DFT results

crystal & symmetry & measured & method & result \\
\hline
ordered Rb$_{1.5}$Li$_{1.5}$Sb & #166 & - & HSE06 & computed smallest direct gap 1.84 eV; computed band gap including spin-orbit coupling 1.57 eV; computed minimum direct band gap with spin-orbit coupling 1.68 eV \\
C$_4$H$_{16}$Cl$_2$CuN$_4$O$_8$ & #2 & - & HSE06 & computed smallest direct gap 5.14 eV \\
LaRuF$_6$ & #225 & - & HSE06 & computed smallest direct gap 2.68 eV \\
C$_{10}$H$_8$Cl$_2$F$_4$Hg$_2$O$_2$ & #2 & - & r2SCAN+rVV10 & computed smallest direct gap 4.17 eV; computed band gap including spin-orbit coupling 4.14 eV \\
K3NaSi4 & P21/c & - & HSE06 & computed smallest direct gap 1.92 eV; computed band gap including spin-orbit coupling 1.74 eV \\
Cs$_2$CuSb & #63 & - & HSE06 & computed smallest direct gap 1.98 eV; computed band gap including spin-orbit coupling 1.88 eV; computed minimum direct band gap with spin-orbit coupling 1.98 eV \\
ordered CdSe$_{0.5}$S$_{0.5}$ & #156 & - & GW (G0W0@r2SCAN) & computed smallest direct gap 2.01 eV; quasiparticle residue at the top of the valence band 0.77; QP weight at the CBM 0.81; computed band gap including spin-orbit coupling 1.92 eV; computed minimum direct band gap with spin-orbit coupling 1.92 eV \\
HfF$_4$ & #141 & - & r2SCAN & computed smallest direct gap 7.44 eV; computed band gap including spin-orbit coupling 7.43 eV \\
Na$_2$ZrSnS$_4$ & #10 & - & HSE06 & computed smallest direct gap 0.47 eV; computed band gap including spin-orbit coupling 0.24 eV; computed minimum direct band gap with spin-orbit coupling 0.47 eV \\
CuAuSe4 & P21/m & optical gap = 0.52 eV (roughly, at room temperature, by diffuse reflectance) & HSE06 & computed smallest direct gap 1.15 eV; computed band gap including spin-orbit coupling 0.51 eV; computed minimum direct band gap with spin-orbit coupling 1.17 eV \\
Zn2Ti3O8 & P4332 & - & HSE06 & computed smallest direct gap 4.42 eV; computed band gap including spin-orbit coupling 4.42 eV \\
diopside (CaMgSi$_2$O$_6$) & - & - & HSE06 & computed smallest direct gap 7.01 eV; computed band gap including spin-orbit coupling 7.01 eV \\
Li$_3$Ce$_3$PaSe$_8$ & #166 & - & HSE06 & computed smallest direct gap 1.61 eV \\
BaSrMgAsP & #36 & - & HSE06 & computed smallest direct gap 1.97 eV; computed band gap including spin-orbit coupling 1.83 eV \\
AlZrBr$_7$ & #7 & - & HSE06 & computed smallest direct gap 4.22 eV; computed band gap including spin-orbit coupling 4.13 eV \\
YbAl$_2$C$_2$ & #164 & - & HSE06 & computed smallest direct gap 0.69 eV \\
Cs$_2$TlCd$_2$Br$_7$ & #139 & - & HSE06 & computed smallest direct gap 3.26 eV; computed band gap including spin-orbit coupling 2.64 eV; computed minimum direct band gap with spin-orbit coupling 3.09 eV \\
CsBi(CO$_3$)$_2$ & #15 & - & HSE06 & computed smallest direct gap 5.83 eV; computed band gap including spin-orbit coupling 4.85 eV; computed minimum direct band gap with spin-orbit coupling 4.86 eV \\
NbW$_2$Se$_2$S$_4$ & #160 & - & HSE06 & computed smallest direct gap 0.11 eV \\
Cs2K3NiAs2 & P63/mmc & - & HSE06 & computed smallest direct gap 0.88 eV \\
La$_2$(SeO$_3$)$_3$ & #62 & - & HSE06 & computed smallest direct gap 5.12 eV; computed band gap including spin-orbit coupling 5.05 eV \\
CsYCo$_2$Br$_8$ & #12 & - & HSE06 & computed smallest direct gap 3.78 eV \\
La4PtBr5 & P-1 & - & r2SCAN+rVV10 & computed smallest direct gap 0.20 eV; computed band gap including spin-orbit coupling 0.19 eV \\
Cu$_2$HgO & #141 & - & HSE06 & computed smallest direct gap 1.60 eV; computed band gap including spin-orbit coupling 1.51 eV; computed minimum direct band gap with spin-orbit coupling 1.51 eV \\
CrSn(BO$_3$)$_2$ & #2 & - & HSE06 & computed smallest direct gap 2.88 eV; computed band gap including spin-orbit coupling 2.83 eV \\
TlPbAsF6 & P3 & - & HSE06 & computed smallest direct gap 4.78 eV; computed band gap including spin-orbit coupling 4.58 eV; computed minimum direct band gap with spin-orbit coupling 4.58 eV \\
Ba$_6$Lu$_2$Mo$_3$O$_{18}$ & #166 & - & r2SCAN & computed smallest direct gap 2.34 eV \\
CsRb$_5$Br$_6$ & #12 & - & r2SCAN+rVV10 & computed smallest direct gap 4.84 eV \\
CsPbNiF$_6$ & #149 & - & HSE06 & computed smallest direct gap 1.57 eV; computed band gap including spin-orbit coupling 1.19 eV \\
C$_{13}$H$_{14}$N$_3$O$_4$P & #5 & - & r2SCAN+rVV10 & computed smallest direct gap 2.65 eV \\
TeO$_2$ & #15 & TeO2 (alpha-TeO2 (paratellurite), P41212): smallest direct gap = 3.79 eV (powder, diffuse reflectance spectroscopy); TeO2 (amorphous): optical gap = 3.79 eV (UV optical absorption) & HSE06 & computed smallest direct gap 4.79 eV; computed band gap including spin-orbit coupling 3.72 eV; computed minimum direct band gap with spin-orbit coupling 4.75 eV \\
K$_3$Np$_3$HfS$_8$ & #166 & - & HSE06 & computed smallest direct gap 1.03 eV \\